1. SnBiSe3 in R-3: r2SCAN+D3(BJ) theoretical density 6.381 g/cm3, average nearest-neighbor distance 2.639 Å, cell length a 7.031 Å, lattice parameter c 20.59 Å, mean Sn-site bond distance (CN = 4) 2.598 Å
2. SrSn4Se5 in Immm, [010] axis strained uniaxially by -1%: PET-OMAD-S (machine-learned potential) strain energy E_s 1.091 meV/atom, uniaxial stress σ (positive in tension) -1.309 GPa
3. CsCu3S2 in C2/m: r2SCAN0 volume 19.9 A^3/atom
4. MgSnS3 in R-3: HSE06+D3(BJ) computed band gap 2.54 eV
5. InB4PSbAs3 in P1: DFT (PBEsol) E_f 0.13 eV atom⁻¹
6. CdAu2Al in P4/mmm: DFT (PBEsol) bulk modulus B_0 122 GPa
7. YAgSe2 in P212121: r2SCAN meta-GGA (remark: without LO-TO splitting) highest-frequency Γ mode without LO–TO splitting 226 1/cm
8. VNb in Fd-3m: AM05 (remark: without LO-TO splitting) highest-frequency Γ mode without LO–TO splitting 242 1/cm
9. Cd3Hg3Se2S4 in Cm: Stillinger-Weber (force field) Debye temperature from elastic constants 237.5 K
10. VNbMoP3 in R3: HSE06 hybrid DFT volume 14.3 A^3/atom
11. NbPt3 in P4/mmm: optB88-vdW volume 16.1 A^3/atom [observed: NbPt3 (P21/m): volume = 15.35 Å³/atom (diffraction)]
12. ScIrGa2 in Cmcm, [010] axis strained uniaxially by +1.5%: PET-OMat-S (machine-learned potential) (remark: without LO-TO splitting) highest-frequency Γ mode without LO–TO splitting 223 1/cm
13. manganese gallium nitride (Mn3GaN) in Pm-3m: DFT (PBEsol) (remark: doubtful: the cells may be in different spin or electronic states, so their differences needn't come from the stated change; without LO-TO splitting) highest-frequency Γ mode without LO–TO splitting 600 1/cm
14. Mg2BeTe3 in Cc: DFT (PBEsol) E_f -0.64 eV atom⁻¹
15. LiFeCl6 in P-1: HSE06 hybrid DFT computed band gap 0.81 eV
16. BClBrI in P21/m: HSE06+D3 lowest ω_opt(Γ) (< 0 if imaginary) 13.74 1/cm
17. La2Co3Ge in R-3m, on the lattice of La2Rh3Ge: DFT (PBEsol) DOS near E_F (about ±0.2 eV) 0.909 states/eV per atom
18. Pt4Ni3PdSi4 in I-42m: PET-OMat-S (machine-learned potential) E_f -0.63 eV atom⁻¹
19. LaPdPt4 in Cmmm: r2SCAN meta-GGA theoretical density 15.23 g/cm3, average nearest-neighbor distance 2.766 Å, cell length a 5.408 Å, lattice parameter b 9.392 Å, lattice parameter c 4.404 Å, d_avg (Pt site to first-shell neighbours) 2.810 Å
20. scheelite zirconium orthogermanate, pressurized to 10 GPa: rigid-ion Morse (force field) (remark: without LO-TO splitting) highest-frequency Γ mode without LO–TO splitting 944 1/cm [observed: ZrGeO4 (I41/a) at ambient pressure: highest zone-centre phonon = 802 cm⁻¹ (powder, Raman spectroscopy)]
21. Au5InF8 in I-4m2: SevenNet-0 (machine-learned potential) (remark: without LO-TO splitting) highest-frequency Γ mode without LO–TO splitting 386 1/cm
22. TeO2F2 in P4/mmm: HISS+SOC computed band gap 3.16 eV
23. LuCu4In in F-43m, biaxially strained by +2.4% in the (001) plane: PET-MAD-S 1.6 (machine-learned potential) lowest ω_opt(Γ) (< 0 if imaginary) 111.9 1/cm
24. BaCu2GeS4 in P3121, pressurized to 1 GPa: HSE06 hybrid DFT computed lowest direct bandgap 2.515 eV [observed: BaCu2GeS4 (P3121) at ambient pressure: band gap = 2.47 eV (powder)]